Computed values

PBEsol gives ZrPtPdZn (#44) (remark: without LO-TO splitting) a highest Γ-point phonon frequency of 190 cm-1.
PET-MAD-S 1.6 (machine-learned potential) predicts that B19 MoRh (#51) ([100], [001] shear strain component = +4.5%) (remark: without LO-TO splitting) has a highest Γ-point phonon frequency of 226 cm-1.
PBEsol predicts that Rb₂OsO₂F₄ (#12) ([010], [100] shear strain component = +1.5%) (remark: without LO-TO splitting) has a highest Γ-point phonon frequency of 934 cm-1.
PET-OMat-S (machine-learned potential) gives Zr₄PdAu (#123) (remark: without LO-TO splitting) a highest Γ-point phonon frequency of 200 cm-1.
PBEsol predicts that FeCu₂Ga₄ (#139) (remark: without LO-TO splitting) has a highest Γ-point phonon frequency of 292 cm-1.
PBEsol predicts that InHCl (#139) (at p = 4 GPa) (remark: doubtful: two programs disagree under PBEsol; without LO-TO splitting) has a highest Γ-point phonon frequency of 4017 cm-1.
r2SCAN gives stannite Cu₂CdSnSe₄ (-2.4% (100) biaxial strain) (remark: without LO-TO splitting) a highest Γ-point phonon frequency of 233 cm-1.
r2SCAN+D4 predicts that ThOHBr (R-3m) (remark: without LO-TO splitting) has a highest Γ-point phonon frequency of 1290 cm-1.
MACE-MPA-0 (machine-learned potential) predicts that HfVW (#129) (remark: without LO-TO splitting) has a highest Γ-point phonon frequency of 248 cm-1.
rev-vdW-DF2 predicts that Ti₂ZrC (#12) (remark: without LO-TO splitting) has a highest Γ-point phonon frequency of 640 cm-1.
PBEsol predicts that BiPO₄ (#63) (at p = 4 GPa) (remark: without LO-TO splitting) has a highest Γ-point phonon frequency of 1050 cm-1. Measurements on BiPO4 (P21/c) at ambient pressure find a highest zone-centre phonon of 1076 cm⁻¹ (FTIR of powder).
HSE06 gives Sc₃Sb₂Se (#71) (-3.6% axial strain along [100] at fixed cross-section) (remark: without LO-TO splitting) a highest Γ-point phonon frequency of 265 cm-1.
PBEsol gives ordered Cd₀.₈Hg₀.₂S₀.₂Se₀.₈ (#160) (-0.8% (0001) biaxial strain) (remark: without LO-TO splitting) a highest Γ-point phonon frequency of 273 cm-1.
PET-MAD-S 1.6 (machine-learned potential) gives BaInGa₃ (#119) (remark: without LO-TO splitting) a highest Γ-point phonon frequency of 200 cm-1.
PBEsol predicts that Ge₃P₂As (#12) (remark: without LO-TO splitting) has a highest Γ-point phonon frequency of 349 cm-1.
r2SCAN predicts that wurtzite MgSe (-1.5% (101̄0) biaxial strain) (remark: without LO-TO splitting) has a highest Γ-point phonon frequency of 299 cm-1.
HSE06 gives KNa₂Au₃SbP (#160) (remark: without LO-TO splitting) a highest Γ-point phonon frequency of 333 cm-1.
PBEsol predicts that SrMg₂InGe (#107) (remark: without LO-TO splitting) has a highest Γ-point phonon frequency of 254 cm-1.
PET-OMat-S (machine-learned potential) predicts that Cu₂TiSe₃ (#12) (remark: without LO-TO splitting) has a highest Γ-point phonon frequency of 306 cm-1.
r2SCAN gives NaC₂Se₂ (#12) (remark: without LO-TO splitting) a highest Γ-point phonon frequency of 1432 cm-1.
r2SCAN gives CrFe₂Pd₂ (#139) (at p = 3 GPa) (remark: doubtful; without LO-TO splitting) a highest Γ-point phonon frequency of 261 cm-1.
CHGNet 0.3.0 (machine-learned potential) predicts that ordered Al₀.₅In₀.₅P₀.₂₅As₀.₇₅ (#12) (remark: without LO-TO splitting) has a highest Γ-point phonon frequency of 336 cm-1.
HSE06 gives MgYSn2 (I4/mmm) (remark: without LO-TO splitting) a highest Γ-point phonon frequency of 225 cm-1.
r2SCAN gives ordered AlSb₀.₇₅As₀.₂₅ (#166) (remark: without LO-TO splitting) a highest Γ-point phonon frequency of 282 cm-1.